First-principles data

In the lab, SSeSn (alloy, P-3m1) shows a band gap of 1.59 eV (nanostructure, diffuse reflectance). When SSeSn (Pmn2_1) is calculated with hybrid DFT (HSE06), the calculated minimum direct band gap is 1.57 eV, the bandgap calculated with spin–orbit coupling (SOC) is 1.35 eV and the calculated SOC-corrected minimum direct gap is 1.54 eV.
When Sr3Ag3Au8 intermetallic (Immm) is calculated with DFT (r2SCAN), the interband contribution to ε2 at 0.5 eV is 48, the interband contribution to ε2 at 0.75 eV is 46, the interband contribution to ε2 at 1 eV is 35, the interband contribution to ε2 at 1.25 eV is 26, the interband contribution to ε2 at 1.5 eV is 22 and the interband contribution to ε2 at 2 eV is 11.
When the rubidium calcium neptunium oxide Rb3Ca2NpO6 (C2/m) is calculated with DFT (r2SCAN), the atomic volume is 17.1 Å3/atom.
We ran r2SCAN+rVV10 on CaPRbSe4 (P2_1/m) and found that its conduction-band effective mass along b is 0.45 mₑ, its effective mass of electrons at an angle of 7° to the normal of the ab plane is 0.82 mₑ and its me* at 7° from a is 1.1 mₑ.
When NbAgZn2 intermetallic (P4/mmm) is calculated with DFT (r2SCAN), the atomic volume is 15.7 Å3/atom.
When AuSn4As2 (P-1) is calculated with r2SCAN+rVV10, the As 4s orbital occupancy per atom is 1.7, the mean energy of the filled arsenic 4s states measured from the Fermi level is -10.98 eV, the As 4p orbital occupancy per atom is 3.5 and the mean energy of the filled arsenic 4p states measured from the Fermi level is -3.46 eV.
We ran r2SCAN+U on the calcium iron titanium oxide CaFe3Ti4O12 (Im-3) and found that its bulk modulus divided by modulus of rigidity is 1.93, its longitudinal acoustic velocity is 8.85 km s⁻¹, its vt is 4.90 km s⁻¹, its average speed of sound is 5.46 km s⁻¹, its Debye temperature θD is 743 K and its κ_min is 2.2 W/m·K.
When BaCaMoO6Sr (F-43m) is calculated with DFT (r2SCAN), the electron effective mass is 0.96 mₑ.
When BaCuO2 (P3121) is calculated with r2SCAN+U, the paramagnetic Curie temperature θp is 39 K.
We ran DFT (r2SCAN) on HfO8P2Rb2 (P-3) and found that its E above hull is 0.0 meV per atom, its cohesion energy is 5.71 eV/atom, its ρ is 4.03 g/cm³ and its formation energy per atom including spin-orbit coupling is -2.835 eV/atom.
When the magnesium mercury selenide MgHgSe2 (P1) is calculated with hybrid DFT (HSE06), the calculated band gap is 1.75 eV.
When K2N6NiO12Sr (Fm-3) is calculated with r2SCAN+U shifted to the HSE06 gap, the threshold energy for direct absorption of 10 per micrometer is 5.25 eV, the direct absorption coefficient at 589 nm is 0.00 per μm and the ideal PCE at 0.5 μm absorber thickness (direct transitions only) is 0.1 %.